Calculated properties

Al$_3$CrO$_6$ (R3, no. 146) by r2SCAN+U, quasi-harmonic to first order → mean linear thermal expansion at 300 K by r2SCAN+U 5.4 10⁻⁶/K, mean linear thermal expansion from 300 to 1000 K by r2SCAN+U 7.4 10⁻⁶/K, mean Grüneisen parameter at 300 K by r2SCAN+U 1.28
Ti$_2$Fe$_3$Zn$_2$ (P6/mmm, no. 191) by PBE → energy of formation -0.11 eV/atom
Ti$_6$Nb$_7$Mo$_3$Cu$_2$ (P4mm, no. 99), compare: mixture by RPBE → volume in RPBE 16.98 Å³ per atom, formation energy in RPBE -0.046 eV per atom
LiTlS2 (Pna21) by r2SCANh → calculated band gap 2.23 eV
AgAuCl4 (I4/mcm) by PBE → net moment 0.00 μB/atom
Li$_2$Mg(CO$_3$)$_2$ (P$\bar{1}$, no. 2) by r2SCAN+rVV10 → density 2.60 g/cm³, energy above competing phases 13 meV/atom, cohesive energy 5.55 eV/atom
CdNi$_4$Mn$_7$F$_{24}$ (Cmm2, no. 35) by r2SCAN+U → largest atomic moment 4.27 μB, magnetisation 0.00 T, lead of parallel spins over the best other order -22 meV per magnetic atom
Zn$_2$GaPN$_4$ (I$\bar{4}$2m, no. 121) by r2SCANh → energy of formation -0.58 eV/atom
NaMgIrH$_6$ (P3m1, no. 156) by r2SCAN → density 4.42 g/cm³, cohesive energy 3.06 eV/atom
Hg2IBr (I4mm) by r2SCAN+D4 → lattice energy 133.9 kJ/mol, lattice energy without the dispersion term 94.3 kJ/mol
silver chromium diselenide (P6$_3$mc, no. 186) by r2SCAN → volume 21.2 Å³/atom; vs experimental value: AgCrSe2 (R3m): volume = 20.66 Å³/atom (4 K, diffraction)
RbSbS2 (P-1) by PBE → volume 32.2 Å³/atom; vs experimental value: RbSbS2 (P1): volume = 29.52 Å³/atom (diffraction)
SrAlSn (P3m1, no. 156) by r2SCAN → calculated band gap 0.00 eV
hexagonal europium trichloride by HSE06 → calculated band gap 1.42 eV
Ti(HF$_2$)F$_2$ (C2/m, no. 12) by HSE06 → calculated least direct gap 2.89 eV
Cs$_2$NaFeF$_6$ (Fm$\bar{3}$m, no. 225) by r2SCAN+U → volume 16.6 Å³/atom; vs experimental value: volume = 16.68 Å³/atom (diffraction)